First-principles data

compound	space group	system	functional	volume [Å³ per atom]	measured
B2 YZn	Pm-3m, #221	-	DFT-PBEsol	22	volume = 22.90 Å³/atom (diffraction)
Al2CS	R3m	-	PET-OMAD-S (machine-learned potential)	15	-
Sr2Hf7O16	R-3	-	DFT-PBE	13	-
In3AlN4	Pm, #6	uniaxial strain ε = -1% along [100]	PET-OMAD-S (machine-learned potential)	14	-
AuCu2In3	P-3m1	-	DFT-PBE	21	-
GaAl6NAs6	Cm	-	PET-MAD-S 1.6 (machine-learned potential)	21	-
LiCo2S2O2	Cm	+0.8% biaxial strain in the (001) plane	PET-OMat-S (machine-learned potential)	13	-
Zr2Ti3	R-3m, #166	-	EAM (force field)	20	-
Cu2AlGaO4	P312	-	SevenNet-l3i5 (machine-learned potential)	11	-
YAlGe	Cmcm	-	DFT-PBE	21	volume = 20.31 Å³/atom (diffraction)
A15 Nb3Al	Pm-3n	-	DFT-PBE	18	-
Hf2NbTiO8	I-42m, #121	-	DFT-r2SCAN	11	-